Computed values

Heusler GaVMn₂ by DFT (PBE) → net magnetic moment μ 0.49 μB per atom; vs expt.: saturation moment per atom 0.47 μB (polycrystal, 5 K, magnetometry)
Al₂₀Ti₂La [No. 227] by LAK → net magnetic moment μ 0.00 μB per atom